First-principles data

compound; symmetry; case; measured; method; remark; result
(101̄0)-oriented 2H-LiNbS₂ surface; -; 14.4 Å thick film; -; PET-OMat-S (machine-learned potential); -; surface energy 1.28 J/m2
ordered Ga₀.₅Al₀.₅P₀.₇₅As₀.₂₅; Cm, No. 8; -; -; PW91; -; volume 21.9 Å³/atom
MnFeCo₅Ni; P4/mmm, No. 123; -; -; GGA-PBEsol; -; "lattice constant a 3.473 Å; lattice constant c 6.883 Å; density 9.284 g/cm³; mean distance to the nearest neighbour 2.437 Å; mean distance from Ni to its 12 nearest neighbours 2.458 Å"
ordered GeS₀.₅Se₁.₅; P3m1, No. 156; P_Se center (site 1 of 3), site fraction 1/12; -; PBE+D3(BJ); doubtful; density of states within about 0.4 eV of the Fermi level 0.305 states/eV per atom
ZnAl₆SnN₈; Pm, No. 6; -; -; GGA-PBE; -; "lattice constant a 5.167 Å; lattice constant b 6.372 Å; lattice constant c 5.541 Å"
Ta2GaAl; Pmmm; (110) surface, 9.3 Å film; -; GGA-PBE; doubtful: it includes the strain energy of another functional's geometry; surface energy 1.69 J/m2
ordered NaMnP₀.₅As₀.₅; P4mm, No. 99; Sb_P center, site fraction 1/4; -; DFT-LDA; doubtful: it includes the strain energy of another functional's geometry; substitution energy 1.38 eV
Al5PAs4; R3m; neutral P interstitial, 30-atom cell; -; GGA-PBEsol; doubtful; "net spin moment of the cell 0.228 μB; largest spin moment on one atom 0.031 μB"
SnPt₂Se₆; P3̄m1, No. 164; Sb_Se center (site 1 of 3), site fraction 1/24; -; PBE+D3(BJ); -; density of states within about 0.4 eV of the Fermi level 0.253 states/eV per atom
Sn2S3Te; P3m1; neutral S vacancy (site 3 of 3), 24-atom cell, from the pure elements; -; DFT-LDA; doubtful: it includes the strain energy of another functional's geometry; formation energy 1.76 eV
(100)-oriented ordered GaP₀.₈As₀.₂ surface; Imm2, No. 44; 3.9 Å thick film; -; DFT-LDA; doubtful: it includes the strain energy of another functional's geometry; surface energy 0.76 J/m2
In2PSb; P3m1; (11-20) surface, 4.4 Å film; -; GGA-PBEsol; -; surface energy 0.37 J/m2
KSbSe₂; P2/c, No. 13; -; -; SCAN; -; electron effective mass 0.39 m_e
Sb₄SeS₃I₄; Pm, No. 6; -; -; DFT-LDA; doubtful: it includes the strain energy of another functional's geometry; energy of mixing from SbSeI and SbSI in the Pnma structure 1.960 meV/atom
Sn2Si3C2Ge3; Cm; neutral Ge-on-Sn antisite (4-fold site), 30-atom cell, from the pure elements; -; GGA-PBE; doubtful: it includes the strain energy of another functional's geometry; formation energy -1.08 eV
Zr₄CoAu; I422, No. 97; Co_Au⁰ center, 24 atoms/cell; -; GGA-PBE; -; density of states within about 0.4 eV of the Fermi level 1.336 states/eV per atom
(010)-oriented NiAl₃ surface; P2₁/m, No. 11; 8.6 Å thick film; -; GGA-PBEsol; -; "mean distance to the nearest neighbour 2.442 Å; distance between the film's outermost nuclei 7.287 Å; shortest distance between two atoms 2.322 Å"
(100)-oriented CoNiB₂ surface; C2/m, No. 12; 3.6 Å thick film; -; PET-OMAD-S (machine-learned potential); -; surface energy 2.45 J/m2
ordered In₀.₅Ga₀.₅Bi; P3m1, No. 156; -; -; GGA-PBEsol; -; lowest optical phonon at the zone centre (negative if imaginary) 19.97 cm⁻¹
Na2S; Fm-3m; -; volume = 23.39 Å³/atom (diffraction); DFT-LDA; -; volume 21.7 Å³/atom
(010)-oriented Ge₃SSeTe surface; Cm, No. 8; 8.0 Å thick film; -; HSE06 hybrid DFT; -; calculated band gap 1.44 eV
ZrSnGeSi3N8; R3m; neutral N vacancy (next to 1 Ge, 2 Si and 1 Zr), 28-atom cell; -; r2SCAN meta-GGA; -; "mean outward shift of the defect site's first shell of neighbours 0.002 Å; largest shift of a host atom 0.378 Å"
ZrSeTe; P3m1, No. 156; two-dimensional (2D) nanosheet, number of layers: 2; -; DFT-LDA; doubtful; work function 5.14 eV
MnFe₂; P3̄m1, No. 164; -; -; MEAM (force field); -; "shear modulus (Hill average) 78.56 GPa; Young's modulus (Hill average) 201.5 GPa; elastic constant C11 273.5 GPa; elastic constant C12 96.53 GPa; elastic constant C13 84.85 GPa; elastic constant C33 313.1 GPa"